Simulation summary

At the AM05 level, Br2Cl4Fr2NaSc (I4/mmm) (remark: doubtful) shows a conduction-band effective mass of 2.89 m_e. According to r²SCAN, HfN6Nb2Zr3 (P-6m2) has an intrinsic resistivity at 300 K of 55.0 μΩ·cm. At the EAM (force field) level, B19 AuTi shows a frequency of the lowest Γ-point optical mode (negative values denote imaginary frequencies) of 49.27 1/cm. At the GGA-PBEsol level, BiCa2Rb2Sb (P4mm) ([100] axis strained by +3%, remaining dimensions unchanged) (remark: doubtful) shows an orientationally averaged electronic relative permittivity ε_r,∞ of 6.677 and a direction-averaged n(0) of 2.584. At the r²SCAN level, CdCsLiO2 (C2/m) shows an atomic volume of 17.0 A^3/atom. According to PET-OMAD-S (machine-learned potential), Hf2CSi (P63/mmc) has a heat of formation of -0.87 eV/atom. According to PBEsol+SOC, SbTiZn2 (I-4m2) (at the lattice parameters of ZrZn2Sb) has an electronic DOS in a window of about ±0.2 eV centered on the Fermi energy of 0.535 states/eV per atom and a mean carrier speed at the Fermi energy of 3.684 10⁵ m/s. At the HSE level, Fe2Li3Nb3OsSn3 (Imm2) shows a volumetric mass density of 9.082 g/cc, an average distance from each atom to its closest neighbor of 2.634 angstrom, a lattice parameter along the a axis of 4.354 angstrom, a b of 13.04 angstrom, a lattice parameter c of 6.168 angstrom and an average bond length from Fe to its 8 closest atoms of 2.643 angstrom. According to GGA-PBEsol, Al5N2As3 (R3m) (on the lattice of Al5N2P3) has a frequency of the lowest Γ-point optical mode (negative values denote imaginary frequencies) of 31.28 1/cm. According to HSE, Si2Ta (Fddd) has an electronic DOS in a window of about ±0.4 eV centered on the Fermi energy of 0.195 states/eV per atom and a highest phonon frequency at q = 0 for the cell used in the calculation of 449.5 1/cm. At the GGA-PBEsol level, Cu2FeInSe4 (I-42m) shows a net magnetic moment μ of 0.49 μB/atom. At the r²SCAN level, AgCaCuIn (F-43m) shows an atomic volume of 20.0 A^3/atom. At the SCAN level, CInNSi (P3m1) shows an atomic volume of 12.5 A^3/atom. According to r²SCAN, F4KSc (P4/mmm) (remark: without LO-TO splitting) has a maximum zone-center phonon frequency (no LO-TO splitting) of 463 1/cm. According to HSE, ZrRh2Cu (Fm-3m) has an electronic DOS in a window of about ±0.2 eV centered on the Fermi energy of 0.479 states/eV per atom, a mean carrier speed at the Fermi energy of 5.326 10⁵ m/s, a shear modulus (VRH average) of 59.45 GPa, a Hill Young's modulus E_H of 161.5 GPa, a C11 of 230.7 GPa and a C12 of 168.8 GPa. According to GGA-PBEsol, Ba2O4Pt (Cmmm) has a frequency of the lowest Γ-point optical mode (negative values denote imaginary frequencies) of 64.07 1/cm. According to MS-B86bl, CuIrLa (Imma) has an electronic DOS in a window of about ±0.2 eV centered on the Fermi energy of 0.456 states/eV per atom. According to r²SCAN, CaPt2Zn3 (P6/mmm) has a c-axis resistivity scaling figure of merit (ρ_0λ) of 7.295 10⁻¹⁶ Ω m². According to HSE06+D3(BJ), Pt3SSe4Te (P1) (remark: doubtful: it relaxed to a cell whose proportions differ from the given one's by over 8%) has a theoretical bandgap of 0.00 eV. At the HISS level, rhombohedral FeLaO3 (R-3c) (at 5 GPa) shows a net magnetic moment μ of 1.00 μB/atom. In the lab, FeLaO3 (orthorhombic perovskite, Pnma) at ambient pressure shows a saturation moment per atom of 0.0088 μB (single crystal, in a saturating field, weak ferromagnetic moment of canted antiferromagnet, bulk). According to MACE-MPA-0 (machine-learned potential), CoN2Si (P6_3/mmc) has a C44 of 63.30 GPa, a ν (Hill average) of 0.391, an aggregate compressional wave velocity V_P of 7.630 km/s, a speed of sound (shear waves, polycrystal) of 3.232 km/s and a Debye temperature (elastic) of 509.9 K. According to HSEsol, ReB2-type B2Ru (remark: without LO-TO splitting) has a maximum zone-center phonon frequency (no LO-TO splitting) of 750 1/cm. According to GGA-PBEsol, Al3AsInP3 (P3m1) has an atomic volume of 22.2 A^3/atom. At the MACE-MPA-0 (machine-learned potential) level, Sc4Ag4AlGa3 (Imm2) shows a highest phonon frequency at q = 0 for the cell used in the calculation of 294.7 1/cm. According to HLE17, Ga2InSb3 (Cmc2_1) has a theoretical bandgap of 0.00 eV. At the r²SCAN+SOC level, Al2CaGa4 (I4/mmm) shows an electronic DOS in a window of about ±0.2 eV centered on the Fermi energy of 0.374 states/eV per atom. At the GGA-PBEsol level, C2Si2VW3 (P3m1) shows a C33 of 355.3 GPa, a C44 of 174.3 GPa, a ν (Hill average) of 0.316, an aggregate compressional wave velocity V_P of 5.806 km/s, a speed of sound (shear waves, polycrystal) of 3.014 km/s and a Debye temperature (elastic) of 435.2 K. At the r²SCAN level, Al2GaInN4 (P-42m) shows a frequency of the lowest Γ-point optical mode (negative values denote imaginary frequencies) of 153.6 1/cm, a direction-averaged lattice contribution to the thermal conductivity at 300 K of 91.81 W m-1 K-1, a lattice thermal conductivity perpendicular to the c axis at 300 K of 99.69 W m-1 K-1, a c-axis κ_lat at 300 K of 76.03 W m-1 K-1 and a mean phonon thermal conductivity κ_ph at 300 K, excluding phonon-isotope scattering of 93.68 W m-1 K-1. At the PET-OMAD-S (machine-learned potential) level, Ag2AlNa2 (Immm) shows an atomic volume of 22.5 A^3/atom. According to r²SCAN+SOC, cotunnite-type CdF2 has an atomic volume of 12.0 A^3/atom. In the lab, CdF2 (Fm-3m) shows a volume of 13.03 Å³/atom (diffraction). At the GGA-PBEsol level, Cd3HgS4Sn4 (Cm) shows an average bond length from Hg to its 6 closest atoms of 2.996 angstrom and an average bond length from Cd to its 6 closest atoms of 2.966 angstrom. At the revM11 level, AlAsB2P2 (I-4m2) ((100) in-plane biaxial strain of +1.5%) shows a theoretical bandgap of 5.64 eV.